Computed values

| Crystal | Symmetry | System | Functional | Remark | Result | expt. |
|---|---|---|---|---|---|---|
| HfZr4CN4 | Imm2 | - | LDA | - | density of states within about 0.2 eV of the Fermi level 0.305 states/eV per atom | - |
| CdScGe | P63mc, #186 | - | PET-OMAD-S (machine-learned potential) | - | lowest optical phonon at the zone centre (negative if imaginary) 53.88 cm⁻¹ | - |
| TaOBr3 | C2/m, #12 | - | r²SCAN+D3(BJ) | - | computed smallest direct gap 2.289 eV | - |
| FeCuK3O4 | Cmcm, #63 | - | r2SCAN | - | magnetic moment 0.45 μB/atom | - |
| ZrS3 | P21/m, #11 | +2% biaxial strain parallel to (001), zero out-of-plane strain | r²SCAN+D3(BJ) | without LO-TO splitting | highest zone-center phonon 542 cm-1 | unstrained ZrS3 (P21/m): highest zone-centre phonon = 530 cm⁻¹ (Raman) |
| CsCl-type AuCs | - | [110] axis strained uniaxially by -2% | PBE+SOC | - | computed band gap 1.09 eV | unstrained AuCs (Pm-3m): optical gap = 2.6 eV (optical absorption) |
| hexagonal close-packed Tc | - | [1-100] axis strained uniaxially by +2.4% | r2SCAN | - | density of states within about 0.2 eV of the Fermi level 0.997 states/eV per atom; mean Fermi velocity 5.000 10⁵ m/s; uniaxial stress, positive in tension 8.311 GPa | - |
| K2ClBr | R-3m, #166 | biaxial ε∥ = -0.5%, (0001) plane | r2SCAN | doubtful | hole mass (harmonic mean over directions) 1.808 m_e | - |
| InAlLaN3 | P3m1, #156 | - | PBEsol | doubtful | mean electronic relative permittivity 10.03; long-wavelength refractive index (mean over directions) 3.167 | - |
| EuPbTi2O6 | P4/mmm | - | MACE-MPA-0 (machine-learned potential) | - | shear modulus (Hill average) 96.43 GPa; Young's modulus (Hill average) 245.2 GPa; elastic constant C11 305.9 GPa; elastic constant C12 116.8 GPa; elastic constant C13 114.2 GPa; elastic constant C33 307.2 GPa | - |
| 2H-WSe2 | P63/mmc, #194 | - | GFN1-xTB (tight binding) | - | elastic constant C33 77.40 GPa; elastic constant C44 17.52 GPa; Poisson's ratio (Hill average) 0.207 | WSe2 (2H, P63/mmc): C33 = 52.1 GPa (few layers, 300 K, Raman spectroscopy with linear chain analysis), C44 = 18.6 GPa (few layers, 300 K, Raman spectroscopy with linear chain analysis) |
| Fe4SnSi3 | R3 | - | revPBE | doubtful: it includes the strain energy of another functional's geometry | formation energy -0.14 eV/atom | - |
| ScTaB4 | Pmmm | -1.5% biaxial strain in the (001) plane, other dimensions held | PBEsol | - | density of states within about 0.2 eV of the Fermi level 0.112 states/eV per atom | - |
| Ge3Si3N8 | Cc, #9 | biaxial ε∥ = -1.5%, (100) plane | HSE06@PBE | - | computed smallest direct gap 5.080 eV | - |
| CuBa2HgO4 | P4/mmm, #123 | biaxial ε∥ = -1.5%, (001) plane | LDA | - | volume 16.7 Å³/atom | - |
| zinc-blende CdTe | F-43m | +1.2% uniaxial strain along [001] | AM05 | - | lowest optical phonon at the zone centre (negative if imaginary) 136.6 cm⁻¹ | - |
| Ni6Ca2P5 | I4/mmm, #139 | [001] axis strained uniaxially by +1.5% | r2SCAN | - | density of states within about 0.4 eV of the Fermi level 0.539 states/eV per atom | - |
| NiRbCl3 | P63/mmc, #194 | biaxial ε∥ = -3%, (0001) plane | HSE06 | - | computed band gap 3.86 eV | - |
| cubic perovskite AlYO3 | Pm-3m, #221 | - | r2SCAN | - | volume 10.0 Å³/atom | AlYO3 (P63/mmc): volume = 12.34 Å³/atom (diffraction) |
| rorisite (CaFCl) | P4/nmm, #129 | lattice parameters set to SrFCl values | SevenNet-l3i5 (machine-learned potential) | - | elastic constant C11 49.11 GPa; elastic constant C12 10.36 GPa; elastic constant C13 11.76 GPa; elastic constant C33 -19.03 GPa; elastic constant C44 3.14 GPa | - |
| WMoRuO9 | P4mm | -1% biaxial strain in the (110) plane | PBEsol | - | volume 13.2 Å³/atom | - |
| LiRh2Si2 | P4/mbm | - | PW91 | - | formation energy -0.74 eV/atom | - |
| MnO2 | P42nm | +1.5% biaxial strain in the (001) plane | PBEsol+U | - | magnetic moment 0.00 μB/atom | - |
| Ca3BiTaO7 | I4mm | - | PBE | - | formation energy -2.36 eV/atom | - |